| crystal | symmetry | system | experimental value | functional | remark | result |
|---|---|---|---|---|---|---|
| BaLaNi2P2 | P-3m1 | - | - | PBEsol | - | density of states within about 0.2 eV of the Fermi energy 0.407 states/eV per atom; arithmetic mean of the Voigt and Reuss shear moduli 44.89 GPa; Young's modulus E in the Hill approximation 116.3 GPa; C11 165.2 GPa; C12 75.57 GPa; C13 56.64 GPa |
| CaAgSeI | R-3m | on the lattice of CaAgTeI | - | vdW-DF3-opt1 | - | calculated Eg 1.38 eV |
| ordered MgS0.5Te0.5 | P3m1 | +0.75% (0001) biaxial strain | - | CAM-B3LYP | without LO-TO splitting | maximum zone-center phonon frequency (no LO-TO splitting) 344 1/cm |
| K2Li2SeS | Imma | - | - | PBEsol | doubtful | mh* (harmonic average over directions) 1.028 m0 |
| MoVIr2 | P4/mmm | - | - | PBEsol | - | intrinsic resistivity at 300 K 15.8 μΩ cm |
| TiNbSnC | P-3m1 | lattice fixed to that of TiNbGaC | - | r2SCAN+rVV10 | - | density of states within about 0.2 eV of the Fermi energy 0.388 states/eV per atom |
| La3MgN | P4/mmm | lattice fixed to that of La3ZnN | - | r²SCAN | - | ρ × λ parallel to the c axis 21.62 10⁻¹⁶ Ω m² |
| hexagonal LiO | P63/mmc | -1% biaxial strain in the (11-20) plane | unstrained LiO (P63/mmc): optical gap 3.0 eV (powder, 295 K, UV/Vis diffuse reflectance) | HSE06 | - | calculated Eg 4.50 eV |
| YScAlN3 | P3m1 | -0.8% uniaxial deformation along [1-100] | - | r²SCAN | - | V/N 11.4 Å³ per atom |
| RhCu7 | Fm-3m | - | - | PBEsol | - | formation enthalpy 0.01 eV atom⁻¹ |
| Ba3Lu2O6 | I4/mmm | lattice fixed to that of Ba3In2O6 | - | r²SCAN | - | calculated Eg^dir 2.834 eV |
| CdHfN2 | R-3m | - | - | r²SCAN | - | V/N 14.9 Å³ per atom |
| AlB2-type chromium diboride | - | +1.5% (11-20) biaxial strain | - | HSE06 | - | minimum optical phonon frequency ω_min at the Γ point (imaginary modes negative) 404.3 1/cm |
| WV3C4 | P-6m2 | - | - | PBEsol | - | K0 321 GPa |
| Ca2MgSe3 | P-3m1 | - | - | GLLB-SC | - | electron effective mass 0.43 m0 |
| Y2ScInN4 | P4/mmm | - | - | r²SCAN | - | V/N 13.5 Å³ per atom |